crystal, symmetry, case, theory, calculated bandgap [eV], measured
Sr2Cu2ZnO2S2, I4/mmm, -, AM05, 0.7, band gap 2.5 eV
Ag2HgCl2Br2, C2, -, GW (G0W0@r2SCAN), 3.0, -
Na2LiAg3C6, R32, +0.75% [11-20] uniaxial strain, HSE06, 3.1, -
Cs2Cd2SPo2, C2/m, -, M06-HF, 6.6, -
L12 PtNi3, -, +2% (110) biaxial strain, HSEsol, 0.0, -
Rb2AsOF5, I4mm, +1% biaxial strain in the (110) plane, LDA, 3.4, -
Al4SbP3, Amm2, -, HSE06, 1.0, -
η-Hf3N2, R-3m, -, vdW-DF3-opt1, 0.0, -
half-Heusler HfPdSn, -, -, HSE12s, 0.4, -
NiAs-type titanium arsenide, -, +3% shear deformation between [11-20] and [1-100], WC, 0.0, -
In2BiSbS2, Cm, -1% [010] uniaxial strain, r2SCAN+D3(BJ), 1.2, -
CaZnHf2O6, Imm2, -, GW (G0W0@PBEsol), 4.8, -
WInO4, Cmmm, "+3% biaxial strain in the (001) plane, other dimensions held", HSE06, 0.0, -
YBi3O4Se2, Amm2, +0.5% (001) biaxial strain, HSE12s, 2.1, -
TaNbSi2C4, P3m1, -1.5% biaxial strain in the (10-10) plane, TM, 0.0, -
NaAlSiSe4, I-4, on the lattice of AgAlSiSe4, HSE12, 3.9, -